First-principles data

Crystal, Symmetry, System, Method, Remark, Calculated band gap [eV], observed
Ti3W5O16, P1, -, r²SCAN, doubtful: the gap is so narrow that the bands may be crossed or inverted, 0.06, -
Ti3GaC (titanium gallium carbide), Cmcm, -, HSE, -, 0.00, -
Hf2 S1 Se3, Pmn2_1, -, mTASK, -, 1.53, "Hf2 S1 Se3 (alloy, P-3m1): band gap = 1.35 eV (300 K, optical absorption edge)"
Sc6RuP2, P-62m, -, DFT-LDA, -, 0.00, -
Sn5SSe4, I4/mmm, "(100) surface, 8.4 Å film", HISS, -, 1.37, -
NbMn4P2 (niobium manganese phosphide), P4_2/mnm, "(001) slab, 3.6 Å thick", HISS, -, 0.00, -
LaNbO4, P2/c, -, HSE, -, 5.00, "LaNbO4 (monoclinic fergusonite, C2/c): band gap = 4.35 eV (powder, UV-vis diffuse reflectance)"
Ge2 Pd1 Pt5 Si1, Amm2, "(010) slab, 17.1 Å thick", r²SCAN, -, 0.00, -
MnCoSe2 (manganese cobalt selenide), P-4m2, "free-standing 2D crystal, 4-layer-thick film", rVV10, doubtful, 0.00, -
ScBiSe (scandium bismuth selenide), P4/nmm, "(110) slab, 10.8 Å thick", HSE, -, 0.00, -
AlBiV2O8 (aluminum bismuth vanadium oxide), P-1, -, PBE0, -, 3.85, -
TaWMo2C4 (tantalum tungsten molybdenum carbide), P3m1, "(11-20) slab, 4.4 Å thick", HSE, -, 0.00, -
intermetallic MoNi2Zn, -, "thin film exposing the (110) face, thickness ≈ 7 Å, Cr substituted for the outermost Mo", BEEF-vdW, -, 0.00, -
intermetallic Hf5Co4Zn, P4/mmm, -, HISS, -, 0.00, -
intermetallic La3Co2Ga3, C2/m, "(010) slab, 6.5 Å thick", r²SCAN, -, 0.00, -
intermetallic La5Ag4, C2/m, "(010) slab, 8.0 Å thick", HSE, -, 0.00, -